crystal  space group  case  measured  theory  remark  result
cubic perovskite KMnF3  Pm-3m  no spin  -  GGA-PBE  doubtful: it includes the strain energy of another functional's geometry  energy difference ΔE with respect to the ferromagnetically initialised state 2670 meV per Mn atom
S₃Se₃Sn₂Ti  P3m1, #156  -  -  rSCAN  -  conduction-band effective mass 0.84 m_e
TaWCo6  P-6m2  spins ferromagnetic  -  GGA-PBEsol  -  net spin moment 0.0 μB per atom
Ba₂ClN  R3̄m, #166  -  -  PET-OMAD-S (machine-learned potential)  -  heat of formation -1.4 eV/atom
O₄SnZr  Cmmm, #65  -  -  GGA-PBEsol  -  theoretical band-gap energy 2.1 eV
AsBeLi  P4/nmm, #129  -  volume 14.57 Å³/atom (diffraction)  SevenNet-l3i5 (machine-learned potential)  -  volume 15 Å3/atom
hexagonal molybdenum ditelluride  -  -  -  LDA  -  conduction-band effective mass 0.49 m_e
Rb2MnTe2  Ibam  +4.5% shear strain between [001] and [100]  -  MACE-MPA-0 (machine-learned potential)  -  strain energy per atom 2.222 meV per atom; σ_shear 0.376 GPa
MgO₃Zn₂  P3m1, #156  -0.75% biaxial strain in the (0001) plane  -  r²SCAN  -  strain energy per atom 1.032 meV per atom; ⟨σ∥⟩ (tension positive) -1.789 GPa
HZO (HfZrO₄)  P4̄m2, #115  -1% biaxial strain in the (001) plane  Hf0.5Zr0.5O2 (alloy, Pca21): static permittivity 33.66 (at 100 kHz, 12 nm ALD ferroelectric film between TiN electrodes, annealed at 500 °C, from butterfly-shaped voltage sweep, capacitance-voltage)  GGA-PBEsol  -  static relative permittivity 43
Zr2FeB2  P4/mbm  -  -  GGA-PBE  -  theoretical band-gap energy 0.0 eV
RuWC2  P3m1  -  -  PET-MAD-S 1.6 (machine-learned potential)  -  B0 260 GPa
CoFePt2Ni4  Pmmm  -  -  PET-OMat-S (machine-learned potential)  -  heat of formation -0.1 eV/atom
AlCo₂Ga  P4/mmm, #123  +1% uniaxial strain along [110]  -  GGA-PBEsol  -  volume 11 Å3/atom
Hg₃S₂Te  I4̄m2, #119  on the lattice of Cd3S2Te  -  Stillinger-Weber (force field)  -  elastic stiffness constant C44 24.01 GPa; Poisson's ratio (Voigt–Reuss–Hill average) 0.357; longitudinal sound velocity vl (polycrystalline) 3.175 km/s; polycrystalline shear wave velocity 1.498 km/s; Debye temperature from elastic constants 166.0 K
LiNaO₈V₄  F4̄3m, #216  on the lattice of NaLiTi4O8  -  GGA-PBE  -  DOS near EF (about ±0.4 eV) 0.719 states/eV per atom; spin polarisation near the Fermi level 91.53 %; largest atomic spin magnetic moment 1.436 Bohr magnetons